Computed values

orthorhombic ClLaS (Pnma) | r2SCAN | ω_max(Γ) of the simulation cell 266.3 cm^-1
orthorhombic MoNb2 (Cmcm) | HSE06 | minimum optical phonon frequency ω_min at the Γ point (imaginary modes negative) 139.9 cm^-1
cubic OZn (F-43m) | PET-OMAD-S (machine-learned potential) (remark: without LO-TO splitting) | maximum zone-center phonon frequency (no LO-TO splitting) 380 cm^-1; vs experimental value: OZn (P63mc): highest zone-centre phonon 551.7 cm⁻¹ (single crystal, 10 K, inelastic neutron scattering)
Pd, (110) biaxial strain, ε = +0.8% | PBEsol | computed VBM–CBM gap 0.00 eV; vs experimental value: unstrained Pd (Fm-3m): band gap 0 eV (a metal, no gap)
tetragonal CdGaPt2 (P4/mmm) | LAK (remark: doubtful) | average band velocity magnitude at EF 8.613 10⁵ m/s
tetragonal BaPt2Zn2 (I4/mmm), at 1 gigapascals | PBEsol | mean atomic volume 20.1 Å³/atom
cubic AlCoMn2 (F-43m) | N12 (remark: doubtful; without LO-TO splitting) | maximum zone-center phonon frequency (no LO-TO splitting) 434 cm^-1
MgNbCu4 (F-43m) | r2SCAN | density of states N(E) averaged over approximately EF ± 0.2 eV 0.735 states/eV per atom | polarization-averaged intraband plasma energy 3.373 eV | (ρλ)_avg over directions 13.76 10⁻¹⁶ Ω m²